At the PET-MAD-S 1.6 (machine-learned potential) level, In3Al3PSb5 (P3m1) shows a volume of 30.5 Å³ per atom.

At the PET-OMat-S (machine-learned potential) level, TiNbRuCo (P4mm) shows a lowest optical phonon at the zone centre (negative if imaginary) of 139.5 cm⁻¹.

At the PBE level, a 2D form of Ge2SSe (in-plane strain: +2.4%, biaxial) shows a hole mass (harmonic mean over directions) of 0.506 m_e, an energy relative to the unstrained cell of 6.475 meV/atom and a mean in-plane stress, positive in tension of 0.977 N/m.

As measured, Fe (Fm-3m) has a Young's modulus of 120 GPa (austenite (fcc), 1185 K, dynamic technique), a C11 of 154 GPa (fcc, 1428 K), a C12 of 122 GPa (γ (fcc), single crystal, 1428 K, adiabatic, approximate) and a C44 of 77 GPa (γ (fcc), single crystal, 1428 K, adiabatic, approximate). As measured, Fe (alpha, bcc, Im-3m) has a shear modulus of 80.26 GPa. According to PET-OMat-S (machine-learned potential), gamma-iron (remark: not the ground state) has a shear modulus (Hill average) of 99.36 GPa, a Young's modulus (Hill average) of 227.0 GPa, an elastic constant C11 of 165.3 GPa, an elastic constant C12 of 76.02 GPa and an elastic constant C44 of 168.4 GPa.

At the PET-OMat-S (machine-learned potential) level, ScAlBi2 (R3m) shows an energy of formation of 0.00 eV per atom.

According to PBEsol, CrFeAl2Ge2 (P-4m2) has a net moment of 0.47 μB per atom.

As measured, ZrFe2 (Fd-3m) has a longitudinal speed of sound of 5674 m/s, or 5.674 km/s (C15 Laves, polycrystal, 0.9% porosity, ultrasonic pulse-echo), a transverse speed of sound of 3.142 km/s (polycrystal, 99.1% dense, ultrasonic) and a Debye temperature of 432 K (polycrystal, from elastic constants, from sound velocities). According to EAM (force field), C15 ZrFe2 (Fd-3m) has a longitudinal speed of sound in a polycrystal of 6.481 km/s, a transverse speed of sound in a polycrystal of 3.521 km/s and an elastic Debye temperature of 489.1 K.

According to PW91, Zr3TiO8 (C222) (remark: doubtful) has a hole mass (harmonic mean over directions) of 2.933 m_e.